Computed values

When Ga (Cmcm) is measured, the volume is 18.63 Å³/atom (220 K, diffraction). Within MACE-MPA-0 (machine-learned potential), Ga in Im-3m is found to have a cell volume per atom of 19.1 A^3/atom. Within DFT (r2SCAN), the scandium hafnium phosphide ScHfP2 in R-3m, No. 166 is found to have a ΔH_f of -1.58 eV atom⁻¹. In experiments on PVO4 (Cmcm), the ordered moment is 0.8 μB (for V, at 2 K, by neutron diffraction, on a powder). CrVO4-type PVO4 in Cmcm (spins 90° spiral) was studied in DFT (LDA), where its electronic DOS in a window of about ±0.4 eV centered on the Fermi energy equals 0.498 states/eV per atom, its largest on-site spin moment equals 1.780 μB and its energy relative to the ferromagnetically initialized solution equals -10.09 meV per V atom. Experiment gives ZnTe (P63mc) a band gap of 2.3 eV (nanostructure, micro-photoluminescence of single nanowires at room temperature). Experiment gives unstrained ZnTe (phase not stated) a hole mass of 0.6 m_e (directional geometric average mass). Within hybrid DFT (HSE06), wurtzite ZnTe in P63mc (-1% uniaxial strain along [11-20]) is found to have a calculated min. direct gap of 2.149 eV, a directionally averaged hole effective mass (harmonic mean) of 0.313 m_e, a strain-induced change in total energy of 0.319 meV atom⁻¹ and a σ (uniaxial, tension positive) of -0.660 GPa. the V-Ir-Co-Sn compound VIrCoSn in F-43m, No. 216 was studied in SOGGA, where its magnetic moment per atom equals 0.74 μB/atom. CuZrP2 in P4/nmm was studied in AM05, where its ΔH_f equals -0.87 eV atom⁻¹. Within DFT (PBEsol), the Mn-Co-Zn compound Mn5CoZn4 in P4/mmm, No. 123 is found to have a ΔH_f of 0.09 eV atom⁻¹. the Ti-W-Cu compound Ti3WCu2 in P4/mmm, No. 123 was studied in PET-MAD-S 1.6 (machine-learned potential), where its cell volume per atom equals 14.8 A^3/atom. Experiment gives WO3 (P21/c) an electron mass of 0.9 m_e (298 K, approximate value). Within r2SCAN+SOC, the tungsten oxide WO3 in Pbcn, No. 60 is found to have an electron effective mass of 0.42 m_e. the Pd-Cu compound PdCu4 in P4_2/m, No. 84 (under biaxial strain of +2.4% in the (001) plane, other dimensions fixed) was studied in PET-MAD-S 1.6 (machine-learned potential), where its strain-induced change in total energy equals 11.19 meV atom⁻¹ and its direction-averaged in-plane stress σ_ip (positive for tension) equals 5.881 GPa. Within DFT (PBEsol), the Pt-Cu-Al compound PtCuAl2 in Cmme, No. 67 (remark: without LO-TO splitting) is found to have an ω_max(Γ) of 407 1/cm. Within r2SCAN+rVV10, the vanadium tin oxide VSnO4 in Pmc2_1, No. 26 is found to have a ΔH_f of -2.16 eV atom⁻¹.